Q: What does r2SCAN give for Mg$_2$Zn$_3$O$_5$ [Imm2]?
A: The lattice constant a is 3.226 Å, the lattice constant b is 16.07 Å, the lattice constant c is 4.554 Å, the density is 4.566 g/cm³ and the mean distance to the nearest neighbour is 1.967 Å.

Q: What does r2SCAN+D3(BJ) give for Li2H6PtO6 [P-3] (-0.75% biaxial strain in the (0001) plane)?
A: The lowest optical phonon at the zone centre (negative if imaginary) is 186.1 cm⁻¹.

Task: estimate the LDA result for RbInMo$_2$O$_8$ [P-3m1].
Answer: volume 17.4 Å³/atom
Measurements on it find a volume of 18.62 Å³/atom (diffraction).

Q: What does PET-OMAD-S (machine-learned potential) give for Sn$_2$Si$_3$ [R-3m]?
A: The formation energy is 0.13 eV/atom.

Q: What does PET-OMAD-S (machine-learned potential) give for NaSrTeI [R3m] (remark: without LO-TO splitting)?
A: The highest zone-center phonon frequency is 149 cm-1.

Task: estimate the r2SCAN+rVV10+SOC result for KTl$_2$InBr$_4$ [P2/m] ((100)-plane biaxial strain: -2.4%).
Answer: calculated smallest direct gap 1.798 eV

Q: What does PBEsol give for LaZnAl [Ima2]?
A: The density of states within about 0.2 eV of the Fermi level is 0.482 states/eV per atom, the Drude plasma energy (mean over directions) is 2.109 eV and the resistivity times mean free path, ρλ (mean over directions) is 40.27 10⁻¹⁶ Ω m².

Q: What does PBEsol give for MgZn3S4 [P-43m]?
A: The formation energy is -0.97 eV/atom.

Q: What does LDA give for GaBNP [Pmc21] (remark: doubtful: the gap is so narrow that the bands may be crossed or inverted)?
A: The calculated band gap is 0.08 eV.

Task: estimate the r2SCAN result for NiAs-type BaO [P6$_3$/mmc].
Answer: calculated band gap 2.90 eV
Measurements on BaO (phase not stated) find a band gap of 3.8 eV (123 to 303 K).

Task: estimate the EAM (force field) result for TaWCu$_2$ [Pm] (remark: without LO-TO splitting).
Answer: highest zone-center phonon frequency 232 cm-1

Q: What does MS0 give for orthorhombic CuGeO3 [Pmma] (remark: not the ground state)?
A: The largest spin moment on one atom is 0.728 μB.